Calculated properties

## A-site-ordered perovskite BaLaCo2O6 in P4/mmm
DFT-r2SCAN results
largest atomic moment: 2.07 μB
magnetisation: 0.50 T
size of the spin polarisation at Fermi level: 43 %
lead of parallel spins over the best other order: 17 meV per magnetic atom
experiment: saturation moment per atom 0.3 μB (5 K, SQUID magnetometry)

## BeAl2O4 in P-3m1
DFT-HSE06 results
volume: 8.2 Å³/atom
experiment: BeAl2O4 (Pnma): volume 8.16 Å³/atom (diffraction)

## Li2CO3 in Cmc21, No. 36
DFT-HSE06 results
computed least direct gap: 7.52 eV
density: 2.15 g/cm³
energy above competing phases: 29 meV/atom
experiment: Li2CO3 (C2/c): optical gap 7.5 eV (roughly, between 7.1 and 7.6 eV by the onset's assumed shape, at 295 K, by reflection electron energy loss spectroscopy); Li2CO3 (monoclinic, C2/c): density 2.11 g/cm³ (298 K)

## Rh3PS4 in Cc, No. 9
DFT-r2SCAN results
formation energy: -0.66 eV/atom

## Sr2CaBi2Cu2O8 in I4/mmm, No. 139
DFT-r2SCAN results
density: 6.82 g/cm³
cohesive energy: 4.54 eV/atom
states at Fermi level: 0.11 per eV per atom
experiment: density 6.5 g/cm³ (Bi-2212, approximate value, X-ray density)

## LiMgCl3 in R-3, No. 148
DFT-r2SCAN results
electronic permittivity by r2SCAN: 2.81

## Be9Al2P8 in P-4, No. 81
diffusion Monte Carlo on cohesion (with LDA's fixed nodes) results
cohesive energy by diffusion Monte Carlo: 3.77 eV per atom

## ScZrN2 in R-3m, No. 166
DFT-r2SCAN results
formation energy: -2.10 eV/atom

## AcZn2GeSi in P4/nmm
r2SCAN+rVV10 results
net magnetic moment: 0.00 μB/atom

## ScNi5 in P6/mmm, No. 191
DFT-r2SCAN results
net magnetic moment: 0.32 μB/atom

## TiVSe4 in P2/m, No. 10
DFT-r2SCAN results
formation energy: -1.06 eV/atom

## Cs3Mn2O8 in R-3m, double counting: following, kelvin: 600
PBEsol+DMFT at 600 K, paramagnetic results
paramagnet's gap by DMFT: 0.0 eV
mass enhancement by DMFT: 1.4
electronic heat capacity coefficient γ by DMFT, per formula unit: 54.3 mJ/(mol K²)
paramagnet's largest lasting local moment along one axis by DMFT: 0.5 μB
largest instantaneous local moment along one axis by DMFT: 1.81 μB